First-principles data

(100) Cs₂MnF₂Cl₄ surface (I4/mmm, #139), 13.8 Å slab
functional: HISS
electron affinity: 5.80 eV

Ni₆In₂N (Fm3̄m, #225)
functional: DFT-PBEsol
formation energy: -0.18 eV per atom

Nb₅W₄Al (P4/mmm, #123), neutral niobium vacancy (next to 4 Al, 6 Nb and 4 W), 40-atom host supercell, chemical potentials taken from the elemental phases
functional: optPBE-vdW
remark: doubtful: it includes the strain energy of another functional's geometry
formation energy: 2.29 eV

CaFeSbO₅ (C2/c, #15), nickel dopant on an iron site, 1 out of 4
functional: optB88-vdW
net spin moment of the cell: 2 μB
largest spin moment on one atom: 3.855 μB

ScAg₃AsPO₈ (Cm, #8)
functional: DFT-r2SCAN
remark: doubtful
hole mass (harmonic mean over directions): 4.392 m_e

La₂C₂N₄O (C2/c, #15), phosphorus dopant on an oxygen site, 1 out of 6
functional: DD-PBE0
calculated widest gap near the Fermi level: 2.445 eV
calculated gap between filled and empty levels: 2.445 eV
net spin moment of the cell: 1 μB
largest spin moment on one atom: 0.537 μB

WMo₂S₄Te₂ (Cm, #8), 2D sheet, layer count 1
functional: rev-vdW-DF2
mean electron effective mass: 0.54 electron masses

Hf3Ru2Ni (P4/mmm), (110) surface, 4.5 Å film
functional: DFT-r2SCAN
surface energy: 2.00 J/m²

W₂S₂SeTe (P3m1, #156), iodine dopant on a tellurium site (site 2 of 2), 1 out of 6
functional: DFT (LDA)
remark: doubtful
net spin moment of the cell: 0.000 μB
largest spin moment on one atom: 0.000 μB

Cu₃AsS₄ (Pmn2₁, #31), gallium dopant on a copper site (site 1 of 2), 1 out of 12
functional: r2SCAN+rVV10
remark: doubtful: it includes the strain energy of another functional's geometry
substitution energy: -0.06 eV

Pt3Cu2 (R-3m)
functional: MEAM (force field)
volume: 14.1 Å³ per atom

(112̄0) ordered Mg₀.₅Zn₀.₅S surface (P3m1, #156), 5.8 Å slab
functional: HSE12
remark: doubtful: it includes the strain energy of another functional's geometry
surface energy: 0.53 J/m²

ScMnSi (P4/nmm)
functional: DFT-r2SCAN
volume: 16.1 Å³ per atom

(110) VSnS₄ surface (Imma, #74), 7.4 Å slab
functional: r2SCAN+rVV10
remark: doubtful
spin polarisation near the Fermi level: 22.10 %

KCuS (Pnma, #62), iodine dopant on a sulfur site, 1 out of 8
functional: r2SCAN+D3(BJ)-ATM
substitution energy: 1.91 eV

(110) W₅Cr surface (C2/m, #12), 8.9 Å slab
functional: MS-B86bl
work function: 3.84 eV

Ti2Ni (Fd-3m), Mg substituting for Ti (14-fold site), 1 in 16
functional: DFT-r2SCAN
density of states within about 0.4 eV of the Fermi level: 1.141 states/eV per atom

chalcopyrite AgAlSe₂ (I4̄2d, #122)
functional: optB86b-vdW
calculated widest gap near the Fermi level: 1.186 eV
calculated gap between filled and empty levels: 1.186 eV
measured: band gap 2.55 eV

InGaAl₃As₅ (Cm, #8)
functional: DFT-PBEsol
mean electron effective mass: 0.07 electron masses

antiferrodistortive SrTiO₃, potassium dopant on a strontium site, 1 out of 8
functional: DFT-r2SCAN
substitution energy: 4.76 eV

Sr₂Pd₃ZnSi₄ (C222, #21)
functional: HISS
density of states within about 0.4 eV of the Fermi level: 0.314 states/eV per atom

PtCu (Pm3̄m, #221)
functional: PET-OMAD-S (machine-learned potential)
volume: 13.2 Å³ per atom

MnPd2In (Fm-3m), (110) surface, 6.7 Å film
functional: DFT-r2SCAN
density of states within about 0.2 eV of the Fermi level: 0.513 states/eV per atom
largest spin moment on one atom: 4.464 μB

WTiMo₂S₈ (Pmm2, #25), neutral molybdenum self-interstitial, 24 atoms per supercell
functional: r2SCAN+D3(BJ)
remark: doubtful: the cells may differ in a second way, such as a distortion that only some of them made, so their differences needn't come from the stated change
largest shift of a host atom: 0.980 Å